Computed values

NaAsS₂ (space group Pm, no. 6) by PET-OMat-S (machine-learned potential) → V/N 23 A^3/atom; vs observed: NaAsS2 (P21/c): volume 23.00 Å³/atom (diffraction)
PbSnAg₂Br₆ (space group Cm, no. 8) by PBEsol → density 4.854 g/cc, nearest-neighbor distance averaged over all atoms 2.737 angstrom, cell parameter a 11.79 angstrom, lattice parameter b 8.746 angstrom, c lattice constant 7.710 angstrom, conventional unit-cell parameter β 118.6 deg
nickel disulfide (NiS₂) (space group Pnnm, no. 58) by r²SCAN+rVV10 → density of states within about 0.2 eV of the Fermi energy 0.746 states/eV per atom
SrV2O6 (space group C2/m), on the lattice of CaV2O6 by SCAN0 → calculated bandgap 5.6 eV
TaPd2Cu (space group I4/mmm) by vdW-DF3-opt2 → density of states within about 0.2 eV of the Fermi energy 0.528 states/eV per atom, Fermi-surface average of vF 2.756 10⁵ m/s
rock-salt niobium monocarbide, shear strain of +1.8% between the [110] and [001] directions by PBEsol+DMFT → largest screened d-shell local moment in the paramagnetic phase 0.031 Bohr magnetons, instantaneous d-shell moment (maximum over sites) 1.654 Bohr magnetons, quasiparticle mass enhancement factor m*/mb 1.058
SnIn (space group P4/mmm, no. 123), [100] axis strained by +2%, remaining dimensions unchanged by optPBE-vdW → density of states within about 0.2 eV of the Fermi energy 0.560 states/eV per atom, Fermi-surface average of vF 10.24 10⁵ m/s, uniaxial stress (tension positive) 1.246 GPa
Ga2AlP2N (space group Cm) by PBEsol → conduction-band effective mass 0.13 m0
H4PbNCl3 (space group R3) by PBEsol (remark: without LO-TO splitting) → ω_max(Γ) 3291 cm⁻¹
scandium(III) selenide (Sc₂Se₃) (space group P2₁/m, no. 11) by PBEsol → hole conductivity effective mass (directional harmonic mean) 0.350 m0, shear modulus (VRH average) 25.09 GPa, VRH Young's modulus 62.97 GPa, ν (Hill average) 0.255, longitudinal sound speed in the polycrystalline material 4.079 km/s, transverse sound velocity vt of the polycrystalline aggregate 2.340 km/s
Ba2NI (space group R-3m) by r²SCAN0 → calculated bandgap 2.8 eV
Al₂Rh₃Fe (space group P4/mmm, no. 123), uniaxial [100] strain of +1.5% by optPBE-vdW → V/N 14 A^3/atom
ordered GaP₀.₂₅As₀.₂₅Sb₀.₅ (space group R3m, no. 160), pressure: 1.5 GPa by HSE06 → V/N 25 A^3/atom
lithium oxide (Li₂O) (space group P4₂/mnm, no. 136) by PBEsol → E_form -1.8 eV atom⁻¹; vs observed: Li2O (Fm-3m): formation enthalpy -2.068 eV/atom (298.15 K)
NiNbGe (space group F4̄3m, no. 216), fixed NbNiSn cell by TPSS → magnetization M 0.0 μB/atom
AlCo3Ge2 (space group P6/mmm) by MACE-MPA-0 (machine-learned potential) → shear modulus (VRH average) 86.91 GPa, VRH Young's modulus 221.3 GPa, C11 271.9 GPa, C12 113.9 GPa, C13 82.35 GPa, C33 368.4 GPa
YInO2S (space group P4mm) by LAK → V/N 18 A^3/atom
KRbF4 (space group Cmmm) by r²SCAN+D3(BJ)-ATM → V/N 17 A^3/atom
MoNb₃Si₂Ge₂ (space group Pmm2, no. 25) by PBEsol → density 7.539 g/cc, nearest-neighbor distance averaged over all atoms 2.621 angstrom, cell parameter a 3.090 angstrom, lattice parameter b 7.976 angstrom, c lattice constant 5.148 angstrom, average distance from the Nb site to its 12 nearest neighbors 2.851 angstrom
CdSeO4 (space group Pmn21), on the lattice of MgSeO4 by r²SCAN → nearest-neighbor distance averaged over all atoms 1.719 angstrom, average distance from the Cd site to its 6 nearest neighbors 2.245 angstrom
BiMoN3 (space group Cmcm) by WC (remark: without LO-TO splitting) → ω_max(Γ) 867 cm⁻¹
AuNbTi (space group P4/nmm, no. 129), uniaxial [100] strain of +0.8% by PBEsol → V/N 17 A^3/atom
Y3Ru2Cu (space group P4/mmm) by HSE06 (remark: doubtful: it includes the strain energy of another functional's geometry) → E_form -0.4 eV atom⁻¹
GaYH₆ (space group R3̄m, no. 166), -1% isotropic strain within the (0001) plane by r²SCAN → V/N 8 A^3/atom